compound, space group, system, method, remark, result, measured
SeTe2, "C2, #5", "(100)-oriented surface, 14.4 Å thin film", r2SCAN, -, E_vac − E_CBM 4.15 eV, -
Co4Fe8NiPd3, "Pmm2, #25", -, EAM (force field), -, volume 12.2 Å^3/atom, -
ordered InP0.5As0.5, "Pmn21, #31", "(100)-oriented surface, 8.6 Å thin film", PBEsol, -, IP 5.02 eV, -
Cu, Fm-3m, "(110) surface, 7.5 Å film", PBEsol, -, E_vac − EF 4.56 eV, "work function = 4.7 eV (fcc, (110) face)"
In2AlN3, Cmc21, -, PBE, -, incompressibility 142 GPa, -
GaS2SeTi2, "C2, #5", "(100)-oriented surface, 7.1 Å thin film", PBE, -, E_vac − EF 3.83 eV, -
W2V2S7Se, Pm, -, vdW-DF-cx, doubtful, average DOS within approximately ±0.4 eV of the Fermi level 0.447 states/eV per atom, -
AuGa, -, "(001) film, about 10 Å thick, with Al for the outermost Ga", revPBE, -, E_vac − EF 4.10 eV, -
CdPbSTe, "R3m, #160", "(11-20)-oriented surface, 6.4 Å thin film", PBEsol, doubtful: it includes the strain energy of another functional's geometry, surface energy 0.27 J/m2, -
2H-copper scandium oxide, -, "(11-20)-oriented surface, 6.4 Å thin film", PBEsol, -, E_vac − E_CBM 2.13 eV, -
keatite (SiO2), P43212, "(001) surface, 4.6 Å film", PBE0@PBE, -, calculated direct band gap 4.394 eV, "bulk SiO2 (P42/mnm): optical gap = 8.75 eV (single crystal, 290 K, optical absorption threshold)"
ordered AlP0.5As0.5, "R3m, #160", "(11-20)-oriented surface, 5.9 Å thin film", PBE, -, IP 5.44 eV, -
phenacite-type germanium nitride, -, "(0001)-oriented surface, 4.6 Å thin film", PBE, doubtful: it includes the strain energy of another functional's geometry, surface energy 1.98 J/m2, -
γ-tungsten trioxide, -, "neutral missing W atom (VW) (site 1 of 2), simulation box of 32 atoms", HSE06, -, calculated E_LUMO − E_HOMO 1.569 eV, -
InAlNSb, P3m1, -, PBEsol, -, cell parameter a 3.874 angstrom; c 6.554 angstrom, -
GeNiSi2Ti2, "C2, #5", -, PBEsol, -, cell parameter a 4.793 angstrom; unit-cell parameter b 8.039 angstrom; c 5.049 angstrom; mass density 5.628 g/cm3; average nearest-neighbor distance ⟨dNN⟩ 2.554 angstrom; mean bond length at the Si site for 10-fold coordination 2.663 angstrom, -
Ga2NAs, Pmn21, "(100) surface, 5.4 Å film", PBEsol, -, IP 5.24 eV, -
GeSiTaTi, "Pmn21, #31", "(100)-oriented surface, 7.0 Å thin film", PET-OMat-S (machine-learned potential), -, surface energy 1.60 J/m2, -
palladium, -, "film with its surfaces parallel to the (001) planes, slab thickness of about 10 Å", PBE, -, average DOS within approximately ±0.2 eV of the Fermi level 2.179 states/eV per atom, -
magnesium tantalate, "P42/mnm, #136", "substitutional Ir impurity at the Ta site (IrTa), 1 in every 8 substituted", PET-OMat-S (machine-learned potential), -, ΔE_sub 8.42 eV, -
AsGaIn3N3, "Cm, #8", -, PET-OMAD-S (machine-learned potential), -, volume 17.1 Å^3/atom, -
bismuth oxyselenide, "I4/mmm, #139", "neutral missing Se atom (VSe), simulation box of 25 atoms", PBE, -, calculated largest energy gap near the Fermi level 0.526 eV; calculated E_LUMO − E_HOMO 0.000 eV, -
lanthanum yttrium oxide, "P-3m1, #164", "(11-20)-oriented surface, 7.6 Å thin film", PBE, -, IP 3.85 eV, -
Cu3Au-type Ir3Zr, -, "(111)-oriented surface, 4.6 Å thin film", PBE, -, surface energy 2.22 J/m2, -